## orthorhombic PdNiGe2 (Pmn21, no. 31)
GGA-PBEsol results
heat of formation: -0.41 eV atom⁻¹

## rhombohedral LiCuTa2O6 (R-3, no. 148), 2 + 2 superlattice
SevenNet-0+D3(BJ) (machine-learned potential) results
heat of formation: -2.41 eV atom⁻¹

## tetragonal vanadium disulfide (I-42d, no. 122)
MACE-MPA-0 (machine-learned potential) results
volume: 24.6 A^3/atom

## trigonal indium oxide (P-3m1, no. 164)
GGA-PBEsol results
heat of formation: -1.53 eV atom⁻¹
experiment: In2O3 (Ia-3): formation enthalpy -925.8 kJ/mol (298 K, Kubaschewski thermochemical tables)

## trigonal NaLiAl2S4 (P3m1, no. 156), 2 + 2 superlattice
GGA-PBE results
volumetric mass density: 2.002 g/cm^3
average distance from each atom to its closest neighbor: 2.280 angstrom
lattice parameter a: 3.840 angstrom
lattice constant c: 27.56 angstrom
mean bond length at the Li site for 3-fold coordination: 2.335 angstrom
mean bond length at the Na site for 3-fold coordination: 2.572 angstrom

## Al2SbAs (Pmm2), 3 + 3 superlattice
GGA-PBE results
hole effective mass (harmonic mean over directions): 0.290 m₀
shear modulus (VRH average): 33.45 GPa
VRH Young's modulus: 83.88 GPa
ν (Hill average): 0.254
Vickers hardness (empirical model): 5.051 GPa
isotropic aggregate V_P: 5.104 km s⁻¹

## orthorhombic WTiIr2 (Pmm2, no. 25)
PET-MAD-S 1.6 (machine-learned potential) results
heat of formation: -0.56 eV atom⁻¹

## indium sulfide, two-dimensional crystal, two layers, turned 180°, S over In
PBE+D3(BJ) results
lattice parameter a: 3.805 angstrom
average distance from each atom to its closest neighbor: 2.583 angstrom
vertical distance between the top and bottom atoms: 14.93 angstrom
center-to-center interlayer distance: 8.885 angstrom

## trigonal AlInGa2Sb4 (P3m1, no. 156), 1 + 1 superlattice
GGA-PBEsol results
volume: 30.2 A^3/atom

## ZnSnSbAs (P-4), 2 + 2 superlattice
PET-MAD-S 1.6 (machine-learned potential) results
bulk modulus B: 51 GPa

## ZrSSe, two-dimensional crystal
HSEsol results
remark: doubtful
EA: 5.08 eV

## InS, sheet, two layers, turned 180°, S over S
r2SCAN+rVV10 results
EA: 4.50 eV

## platinum disulfide, two-dimensional crystal, two layers, turned 180°, S over S
MS2 results
ionization potential: 6.26 eV

## MoSTe, two-dimensional crystal, two layers, parallel, Te over S
DFT-LDA results
remark: doubtful
EA: 5.92 eV

## trigonal Ba6PNBi2 (P-3m1, no. 164), 1 + 1 superlattice
HSE06 hybrid DFT results
computed energy band gap: 0.84 eV

## hexagonal molybdenum diboride (P63/mmc, no. 194)
PET-MAD-S 1.6 (machine-learned potential) results
volume: 9.1 A^3/atom
experiment: MoB2 (P6/mmm): volume 8.36 Å³/atom (diffraction)

## tetragonal NaAgCl2 (P4/mmm, no. 123), 1 + 1 superlattice
DFT-LDA results
electron effective mass: 0.29 m₀

## NbSSe, two-dimensional crystal, two layers, parallel, Se over Nb
DFT-LDA results
remark: doubtful
E_vac − E_F: 6.10 eV

## InGaS2, two-dimensional crystal, two layers, turned 180°, S over S
PBEsol+D3(BJ) results
remark: doubtful
EA: 4.86 eV

## SnSe2, sheet, two layers, parallel, Se over a deeper Se
DFT-LDA results
bilayer E_bind per unit area: 0.230 J m⁻²

## cubic silver (Fm-3m, no. 225)
GGA-PBE results
volumetric mass density: 10.05 g/cm^3
average distance from each atom to its closest neighbor: 2.932 angstrom
lattice parameter a: 4.147 angstrom
mean bond length at the Ag site for 12-fold coordination: 2.932 angstrom
experiment: density 10.49 g/cm³ (at STP), a = 4.09 Å (fcc, 300 K, derived from recommended density)

## tetragonal HZO (P-4m2, no. 115)
GGA-PBEsol results
remark: doubtful
hole effective mass (harmonic mean over directions): 1.652 m₀

## Cd2AsI, two-dimensional crystal, two layers, turned 180°, I over a hollow
PBE+D3(BJ) results
remark: doubtful
EA: 4.06 eV

## tetragonal MgCdO2 (P-4m2, no. 115)
GGA-PBEsol results
θ_D from elastic constants: 333.5 K